{"compound": "HfWGa6", "space_group": "C2/m", "method": "PBE", "ΔEf [eV atom⁻¹]": -0.14}
{"compound": "Ti2NbCN2", "space_group": "I4mm", "method": "PET-OMat-S (machine-learned potential)", "lowest zone-center optical phonon frequency (negative if imaginary) [cm^-1]": 172.6}
{"compound": "In2PSb", "space_group": "R3m", "method": "PET-MAD-S 1.6 (machine-learned potential)", "elastic stiffness c44 [GPa]": 21.09}
{"compound": "GeSnSSe", "space_group": "R3m", "method": "SevenNet-l3i5 (machine-learned potential)", "remark": "without LO-TO splitting", "highest phonon wavenumber at q = 0 (without LO–TO splitting) [cm^-1]": 233}
{"compound": "CdNi2Br6", "system": "sheet, +1% uniaxial strain in its plane, at right angles to a shortest lattice vector", "method": "MACE-MPA-0 (machine-learned potential)", "energy relative to the unstrained structure [meV/atom]": 0.424, "uniaxial stress as force per unit width (positive for tension) [N/m]": 0.318}
{"compound": "ScYGaN3", "space_group": "Cm", "method": "LDA", "atomic volume [Å^3/atom]": 13.5}
{"compound": "NaFeSe2", "space_group": "C2221", "method": "LDA", "largest on-site spin moment [μB]": 2.744}
{"compound": "InSbSeTe2", "system": "sheet", "method": "PBE", "E_vac − E_CBM [eV]": 4.88}
{"compound": "ZnSnCl6", "system": "sheet", "method": "PBEsol", "remark": "without LO-TO splitting", "highest phonon wavenumber at q = 0 (without LO–TO splitting) [cm^-1]": 324}
{"compound": "TiOCl", "system": "sheet, +1.2% biaxial strain in its plane", "method": "MACE-MPA-0 (machine-learned potential)", "energy relative to the unstrained structure [meV/atom]": 2.414, "mean in-plane 2D stress (positive = tensile) [N/m]": 1.451}
{"compound": "ZrSnSe4", "system": "sheet", "method": "WC", "WF [eV]": 5.92}
{"compound": "NbW3S8", "space_group": "Pmm2", "method": "LAK", "density of states within about 0.4 eV of the Fermi energy [states/eV per atom]": 0.207}
{"compound": "Cu6SnGe", "space_group": "Pmm2", "system": "+1% uniaxial strain along [001]", "method": "SevenNet-0 (machine-learned potential)", "energy relative to the unstrained structure [meV/atom]": 0.184, "tension-positive uniaxial stress [GPa]": 0.427}
{"compound": "VNbC2", "space_group": "R-3m", "method": "PBEsol", "density of states within about 0.2 eV of the Fermi energy [states/eV per atom]": 0.505}
{"compound": "SnSSe", "space_group": "P3m1", "method": "HSE06@PBE", "calculated band gap Eg [eV]": 0.96, "experimental value": "SnSSe (alloy, P-3m1): band gap = 1.59 eV (nanostructure, diffuse reflectance)"}
{"compound": "Hf4TiSnS12", "system": "sheet", "method": "HSEsol", "calculated band gap Eg [eV]": 1.26}
{"compound": "GaAl4Sb5", "space_group": "Cm", "method": "PBE", "smallest first-neighbour distance of antimony [Å]": 2.693, "d_max from Sb to its first coordination shell [Å]": 2.700}
{"compound": "Ag4CrFe3O8", "space_group": "C2/m", "method": "PBE+U", "largest on-site spin moment [μB]": 4.260}
{"compound": "GeSnS2Se2", "system": "sheet, -2.4% biaxial strain in its plane", "method": "PBE+D3(BJ)", "energy relative to the unstrained structure [meV/atom]": 13.88, "mean in-plane 2D stress (positive = tensile) [N/m]": -2.559}
{"compound": "Na3LiBr4", "space_group": "P-43m", "method": "PBE", "calculated band gap Eg [eV]": 4.25}
{"compound": "rock-salt AlP", "space_group": "Fm-3m", "method": "PBEsol", "density of states within about 0.2 eV of the Fermi energy [states/eV per atom]": 0.336, "⟨vF⟩ [10⁵ m/s]": 6.566, "G_Hill [GPa]": 49.40, "modulus of elasticity (Hill average) [GPa]": 128.7, "elastic stiffness c11 [GPa]": 204.6, "elastic stiffness c12 [GPa]": 60.62}
{"compound": "In5AlSb6", "space_group": "Cm", "method": "PBE", "atomic volume [Å^3/atom]": 35.7}
{"compound": "cubic perovskite RbCdF3", "method": "LDA+U", "atomic volume [Å^3/atom]": 16.4}
{"compound": "InGa3Al2P6", "space_group": "Cm", "method": "HSE06@PBE", "calculated band gap Eg [eV]": 2.12}